compound, symmetry, system, theory, volume [Å³/atom], observed
AlF6Sb, R-3, -, r²SCAN, 14, -
Mg2O5Zn3, I-4m2, -, PBEsol, 12, -
MgSe3Zn2, P3m1, -, PET-OMat-S (machine-learned potential), 25, -
Hg4Zn2S3Se3, P3m1, -, PBEsol, 25, -
V2WZr, Fm-3m, -, r²SCAN, 16, -
CuPd4Si3, P4/mmm, -, PBEsol, 14, -
C15 TiCo2, Fd-3m, +3% biaxial strain in the (110) plane, MEAM (force field), 13, unstrained TiCo2 (Fd-3m): volume = 12.55 Å³/atom (diffraction)
AlGa2N5Y2, R3m, -, r²SCAN, 14, -